Simulation summary

trigonal Fe$_3$Ni$_2$ [P$\bar{3}$m1], keeping the Al$_3$Ni$_2$ lattice
functional: rSCAN
total magnetic moment per atom: 2.13 Bohr magnetons per atom
observed: unstrained Fe0.6Ni0.4 (alloy, Fm-3m): saturation moment per atom = 1.8 μB (experimental value quoted from Swartzendruber et al.)

tetragonal BaZnAsF [P4/nmm]
functional: GGA-PBEsol
mean atomic volume: 20.7 Å3/atom